Simulation summary

LDA predicts that BaTi₂P₂ (I4/mmm) has a density of states N(E) averaged over approximately EF ± 0.2 eV of 0.882 states/eV per atom. MS2 predicts that InAl₂NP₂ (Imm2) ((001) in-plane biaxial strain of +3%) has a calculated energy gap of 1.3 eV. GGA-PBEsol predicts that BaAg₂SiTeS₂Se (Cm) (remark: doubtful) has a relative permittivity εr (electronic contribution, averaged over directions) of 8.014 and a static refractive index n(0) averaged over directions of 2.831. LDA gives MgLi₂SiSSe₃ (Cm) a me* of 0.25 m₀. LDA gives TaSe₂H (R3m) a V/N of 16 Å^3/atom. PET-OMat-S (machine-learned potential) gives LaYPd₄Al₂ (P6̄m2) a shear modulus (VRH average) of 34.18 GPa, an E_Hill of 91.29 GPa, an elastic stiffness constant C11 of 154.1 GPa, an elastic stiffness constant C12 of 84.37 GPa, an elastic stiffness constant C13 of 57.21 GPa and an elastic stiffness constant C33 of 133.9 GPa. PET-MAD-S 1.6 (machine-learned potential) gives In₂Ga₂Sb₃As (P3m1) (+3% biaxial strain in (0001), no Poisson relaxation) (remark: without LO-TO splitting) a maximum zone-center phonon frequency (no LO-TO splitting) of 211 cm-1. DD-r²SCANH gives Ca₂HfOS₃ (Immm) a calculated energy gap of 2.9 eV. r²SCAN+rVV10 gives h-boron nitride (P6₃/mmc) a calculated energy gap of 4.7 eV. Measurements on it find a band gap of 5.97 eV (hexagonal, single crystal). r²SCAN gives Ca4TeSe3 (R-3m) (on the lattice of Sr4TeSe3) a calculated energy gap of 2.3 eV. rVV10 predicts that cyclohexasulfur (elemental sulfur) (under 2 GPa pressure) (remark: without LO-TO splitting) has a maximum zone-center phonon frequency (no LO-TO splitting) of 429 cm-1. In experiments on S (R-3) at ambient pressure, the highest zone-centre phonon is 471 cm⁻¹ (183 K, Raman). r²SCAN gives Zn2GeSiSb3P (P1) a hole conductivity effective mass (directional harmonic mean) of 0.134 m₀. GGA-PBEsol gives Si2CN4 (Aea2) a static relative permittivity of 7. HSE gives HfTiNbN₃ (I4mm) a V/N of 11 Å^3/atom. r²SCAN+D3(BJ) gives Zr₃S₅Te (P3m1) (under 6 GPa pressure) a lowest optical-branch frequency at the BZ center (negative for an imaginary mode) of 38.31 cm-1. evGW0@r²SCAN predicts that chalcopyrite BeSiAs₂ has a calculated smallest direct gap of 1.697 eV.